Calculated properties

LAK run on cubic Ir3Cr in Pm-3m, #221, +1.5% biaxial strain in the (110) plane finished: net moment = 0.33 μB per atom
LDA+U run on monoclinic Pb2VBr6 in C2/m, #12, on the lattice of VPb2I6 finished: net moment = 0.33 μB per atom
r²SCAN+D3(BJ)-ATM run on tetragonal Cu4Ti3 in I4/mmm, #139 finished: net moment = 0.06 μB per atom
DFT (PBEsol) run on rhombohedral MnO in R3m, #160, on the lattice of CoO finished: net moment = 0.00 μB per atom
SOGGA run on cubic ordered Zr0.5Ti0.5F3 in Fm-3m, #225 (remark: not the ground state) finished: net moment = 0.25 μB per atom
TASK run on trigonal HgMnMg2Te4 in P3m1, #156, on the lattice of Mg2CdHgTe4 finished: net moment = 0.62 μB per atom
HSE06 hybrid DFT run on orthorhombic Al3Os2Mn in Cmmm, #65 finished: net moment = 0.00 μB per atom
DFT (PBEsol) run on CoNiCd2 in P4/mmm (remark: doubtful) finished: net moment = 0.26 μB per atom
r2SCAN meta-GGA run on tetragonal Co8Pd in I4/mmm, #139, +2% biaxial strain in the (001) plane finished: net moment = 1.71 μB per atom
DFT-LDA run on hexagonal NiTaP in P-6m2, #187, on the lattice of HfNiP finished: net moment = 0.00 μB per atom
r²SCAN+SOC run on tetragonal AlNi2Pd in P4/mmm, #123, at 2.5 GPa finished: net moment = 0.20 μB per atom
BEEF-vdW run on Au4MnCu in P2/m finished: net moment = 0.72 μB per atom
HSE06 hybrid DFT run on tetragonal InMn2AgTe4 in I-42m, #121, -1.5% biaxial strain in the (001) plane finished: net moment = 0.00 μB per atom
HSE06 hybrid DFT run on cubic MnVRb2F6 in Fm-3m, #225 finished: net moment = 0.20 μB per atom
LDA+SOC run on ReWSe2Te2 in P3m1 finished: net moment = 0.00 μB per atom
HSE06 hybrid DFT run on L21 AlCo2Nb, +1.6% biaxial strain in the (001) plane finished: net moment = 0.54 μB per atom [observed: unstrained AlCo2Nb (Fm-3m): saturation moment per atom 0.3375 μB]
HISS run on tetragonal ULi3O4 in I4/mmm, #139, +2% uniaxial strain along [100] finished: net moment = 0.12 μB per atom
HSE06+D3(BJ) run on monoclinic VB2F8 in C2/m, #12 finished: net moment = 0.27 μB per atom
DFT-LDA run on trigonal Bi2CeLi3 in P-3m1, #164 finished: net moment = 0.16 μB per atom
HSE06 hybrid DFT run on B2 NiMn in Pm-3m, +4.5% uniaxial strain along [001] finished: net moment = 2.50 μB per atom
DFT (PBEsol) run on tetragonal Cr2SrC2 in I4/mmm, #139, +0.5% biaxial strain in the (001) plane finished: net moment = 0.00 μB per atom
LDA+SOC run on tetragonal Sn8CoFe3 in P422, #89 (remark: doubtful) finished: net moment = 0.11 μB per atom
HSE06 hybrid DFT run on TiZr2MoN4 in P3m1, on the lattice of TiNb2MoN4 finished: net moment = 0.21 μB per atom
DFT (PBEsol) run on half-Heusler NbCoSb, on the lattice of CoZnSb finished: net moment = 0.00 μB per atom